Computed values

## PdCrO2 in C2/m
PBE results
near-Fermi-level density of states (DOS, window half-width ≈ 0.4 eV): 0.324 states/eV per atom
largest atomic spin magnetic moment: 2.631 μB
measured: PdCrO2 (R-3m): ordered moment = 2.2 μB (for Cr, at 2 K, by neutron diffraction, on a single crystal)

## CdZnSn2O6 in R3
LDA results
remark: without LO-TO splitting
highest Γ-point phonon frequency: 619 1/cm

## SnPbSi2Ge4 in I-4, -2% biaxial strain in the (001) plane
HSE06 results
computed band gap E_g: 0.47 eV

## Ge8SSe7 in Cm, -0.75% uniaxial strain along [010]
HSE06@PBE results
computed E_g (direct): 1.464 eV